First-principles data

According to r2SCAN+rVV10, BaSiF6 (R-3m) has a volume of 12.8 Å³ per atom. In the lab, it shows a volume of 13.08 Å³/atom (diffraction).
According to r2SCAN+rVV10, PNSe (Pca2$_{1}$) (ISPIN = 1) has a volume of 16.7 Å³ per atom.